Computed values

formula	symmetry	case	theory	remark	result	measured
CaAg6Sn2	P4/mmm	-	WC	-	volume 21 Å³/atom	-
AlGa4NP4	R3m	at the lattice parameters of AlGa4NAs4	HSE	-	theoretical smallest direct gap 0.596 eV	-
PdIrNi2Ge2	P-6m2	-	GGA-PBEsol	-	volume 13 Å³/atom	-
Ti3Cu4	I4/mmm	-	r²SCAN	-	density of states within about 0.2 eV of the Fermi level 0.398 states/eV per atom; spin polarisation near the Fermi level -6.11 %; largest spin moment on one atom 0.388 μB	ordered moment = 0.17 μB (single crystal, for Ti, 5 K, single-crystal neutron diffraction)
La6Co2Pd	P-31m	-	HSE	-	theoretical band gap 0.0 eV	-
C12H8O2S	C2/c	at 0.5 GPa	HSE06+D3	-	theoretical band gap 3.8 eV	-
Fe2Pt2Ni3	Cmmm	+1% uniaxial strain parallel to [100]	GGA-PBEsol	-	longest distance from Pt to its first shell of neighbours 2.754 Å; mean transverse strain -0.304 %	-
layered lithium chromite	-	-	rigid-ion Morse (force field)	not the ground state	volume 9 Å³/atom	volume = 8.76 Å³/atom (diffraction)
rock-salt barium monosulfide	-	(111) biaxial strain, ε = +1.6%	HSE	-	theoretical band gap 3.1 eV	unstrained BaS (Fm-3m): band gap = 3.81 eV (an indirect gap, at an unstated temperature)
Si3GeC2	Cmc21	+0.5% uniaxial strain along [100]	GLLB-SC	-	hole mass (harmonic mean over directions) 0.640 m_e	-
Na2AuCoO4	Pm	under an applied pressure of 6 GPa	r²SCAN	-	net moment 0.0 μB/atom	-
SrPdCoAl5	Imm2	-	r²SCAN	-	bulk modulus 78 GPa	-
ZrCo7	P-6m2	-	GGA-PBEsol	-	elastic constant C13 136.5 GPa; elastic constant C33 368.4 GPa; elastic constant C44 80.62 GPa; largest spin moment on one atom 1.555 μB; Poisson's ratio (Hill average) 0.347; longitudinal speed of sound in a polycrystal 5.729 km/s	-
Pt3Ni4	R3	-	EAM (force field)	-	bulk modulus 206 GPa	-
Fe5Al3	Im-3m	(001) biaxial strain, ε = +1%	LDA	-	volume 11 Å³/atom	-
NbCo2Si	Fm-3m	-	vdW-DF2	-	reflectance at 589 nm 55.78 %; refractive index at 589 nm 4.988; extinction coefficient at 589 nm 3.043; refractive index at 193 nm 1.750; extinction coefficient at 193 nm 2.514	-